{"compound": "PbMgSSe", "space_group": "R3m", "system": "R3m order with 25% unlike pairs", "method": "HSE06", "E − E(R-3m ordering) [meV/atom]": 1.044}
{"compound": "L10 PtFe", "space_group": "P4/mmm", "method": "PBEsol", "remark": "not the ground state", "near-Fermi-level density of states (DOS, window half-width ≈ 0.4 eV) [states/eV per atom]": 1.132, "largest local spin magnetic moment μ_spin [μB]": 2.895, "observed": "ordered moment = 2.8 μB (for Fe, by neutron diffraction, on a bulk sample)"}
{"compound": "Al4AuNiSr2", "space_group": "Amm2, #38", "method": "MACE-MPA-0 (machine-learned potential)", "remark": "without LO-TO splitting", "highest-frequency Γ mode without LO–TO splitting [cm⁻¹]": 326}
{"compound": "In4BPAs4", "space_group": "Imm2", "method": "TPSS", "remark": "doubtful: it includes the strain energy of another functional's geometry", "formation energy from the elements [eV per atom]": -0.01}
{"compound": "Ne", "space_group": "Fm-3m, #225", "system": "at 4.5 GPa", "method": "optB86b-vdW", "calculated smallest direct gap [eV]": 12.85, "observed": "Ne (fcc, Fm-3m) at ambient pressure: band gap = 21.7 eV"}
{"compound": "Au3CuIn2", "space_group": "P3m1, #156", "system": "on the lattice of Au3AgIn2", "method": "v2-sregTM", "near-Fermi-level density of states (DOS, window half-width ≈ 0.2 eV) [states/eV per atom]": 0.341}
{"compound": "C20H8S2", "space_group": "P2_1/c, #14", "method": "AK13", "calculated band gap [eV]": 2.21}
{"compound": "ZrSi2GeO8", "space_group": "Cm", "method": "r2SCAN", "density [g/cm^3]": 4.614, "⟨dNN⟩ [Å]": 1.803, "lattice parameter a [Å]": 9.713, "b-axis lattice constant [Å]": 3.689, "c-axis length [Å]": 7.437, "angle β between the conventional lattice vectors a and c [deg]": 110.0}